{"compound": "Ni4CoSi10", "space_group": "I4/m", "system": "(001) in-plane biaxial strain of +2%", "method": "GFN1-xTB (tight binding)", "volume [Å³/atom]": 15}
{"compound": "2H-WSe2", "space_group": "P63/mmc", "expt.": "volume 20.26 Å³/atom (diffraction)", "method": "rev-vdW-DF2", "volume [Å³/atom]": 21}
{"compound": "Cu2Se", "space_group": "Pn-3m", "expt.": "Cu2Se (F-43m): volume 16.60 Å³/atom (diffraction)", "method": "PBE", "volume [Å³/atom]": 24}
{"compound": "PbSiGe2", "space_group": "P-4m2", "method": "MACE-MPA-0 (machine-learned potential)", "volume [Å³/atom]": 26}
{"compound": "KCo2In9", "space_group": "P6/mmm", "expt.": "volume 23.63 Å³/atom (293 K, diffraction)", "method": "r²SCAN", "volume [Å³/atom]": 23}
{"compound": "BiInO2", "space_group": "P4mm", "method": "MACE-MPA-0 (machine-learned potential)", "volume [Å³/atom]": 20}
{"compound": "RuCoNi", "space_group": "C2/m", "system": "-1.5% uniaxial strain along [010]", "method": "MACE-MPA-0 (machine-learned potential)", "volume [Å³/atom]": 12}
{"compound": "AlGaIn2O6", "space_group": "R3", "system": "(0001) in-plane biaxial strain of +2%", "method": "PBEsol", "volume [Å³/atom]": 11}
{"compound": "AlInGa2S6", "space_group": "R3", "system": "+1.2% biaxial strain in the (0001) plane", "method": "PBEsol", "volume [Å³/atom]": 19}
{"compound": "Ag2Ba2CS", "space_group": "P-6m2", "method": "PET-OMAD-S (machine-learned potential)", "volume [Å³/atom]": 23}
{"compound": "Zn4SSeTe2", "space_group": "P-42m", "method": "PBEsol", "volume [Å³/atom]": 24}
{"compound": "Mo7Fe", "space_group": "Im-3m", "method": "PBEsol", "volume [Å³/atom]": 15}
{"compound": "Th2P2SeS", "space_group": "P2_1/m", "system": "under 1 GPa", "method": "PBEsol", "volume [Å³/atom]": 21}
{"compound": "PbSi5", "space_group": "C2/m", "method": "PET-OMat-S (machine-learned potential)", "volume [Å³/atom]": 23}
{"compound": "In4SeS3", "space_group": "P-3m1", "system": "P-3m1 order with 17% unlike pairs", "method": "PBE+D3(BJ)", "volume [Å³/atom]": 27}
{"compound": "HfWN2", "space_group": "P-6m2", "method": "PBE", "volume [Å³/atom]": 11}